DFT results

iridium silicide (IrSi) [#129] by PBEsol (remark: without LO-TO splitting) => highest phonon wavenumber at q = 0 (without LO–TO splitting) 391 cm⁻¹
C1 S2 Sc4 Se1 [#10] by PET-MAD-S 1.6 (machine-learned potential) (remark: without LO-TO splitting) => highest phonon wavenumber at q = 0 (without LO–TO splitting) 462 cm⁻¹
Ca2 Eu1 In3 La3 Zn3 [#44] by r2SCAN => formation enthalpy -0.47 eV/atom
yttrium bismuth oxide (Y2BiO2) [#139], +3% uniaxial strain along [100] by HSE06 => calculated VBM–CBM gap 0.00 eV [experimental value: unstrained Y2BiO2 (I4/mmm): band gap = 0 eV (a metal, no gap)]
CaSiF6 [R-3] by r²SCAN+D3(BJ)-ATM => average volume per atom 12.9 A^3/atom
magnesium vanadium gallium carbide (MgV4GaC2) [#187] by PET-OMAD-S (machine-learned potential) => lowest zone-center optical phonon frequency (negative if imaginary) 87.49 cm⁻¹
LiGaSeS [I212121], +1.5% biaxial strain in the (001) plane by r2SCAN => lowest zone-center optical phonon frequency (negative if imaginary) 91.30 cm⁻¹, mean high-frequency relative permittivity 4.941, orientationally averaged refractive index in the long-wavelength limit 2.223
Be1 Cd4 Mg1 Se2 Te4 [#5] by evGW@r²SCAN => calculated VBM–CBM gap 2.29 eV
Zr-Ti-Mn compound ZrTi4Mn [#2] by HSE06 => calculated VBM–CBM gap 0.00 eV
Se2 Te6 Ti1 Zr3 [#10], +1% biaxial strain in the (001) plane by HSE06+D3(BJ) => calculated VBM–CBM gap 0.00 eV
Bi1 S1 Te1 [#12] by LDA => average volume per atom 29.2 A^3/atom
NbAl [Cm] by BEEF-vdW => average volume per atom 16.9 A^3/atom
Pd-Ag-Al compound Pd4AgAl5 [#123] by PET-OMat-S (machine-learned potential) => Hill-averaged shear modulus G_H 41.65 GPa, polycrystalline Young's modulus (Hill) 113.1 GPa, C11 160.9 GPa, C12 121.2 GPa, C13 118.3 GPa, C33 153.3 GPa
aluminum nitride (AlN), -1% uniaxial strain along [0001] by MEAM (force field) (remark: without LO-TO splitting) => highest phonon wavenumber at q = 0 (without LO–TO splitting) 801 cm⁻¹ [experimental value: AlN (F-43m): highest zone-centre phonon = 646 cm⁻¹ (film, infrared spectroscopic ellipsometry)]
Li3VSe2Te2 [Cmm2] by LDA (remark: doubtful: it includes the strain energy of another functional's geometry) => formation enthalpy -0.71 eV/atom
C1 Ge1 Si6 Sn4 [#5], -1.2% biaxial strain in the (001) plane by PET-MAD-S 1.6 (machine-learned potential) => strain energy E_s 2.450 meV atom⁻¹, ⟨σ_∥⟩ (tension positive) -1.471 GPa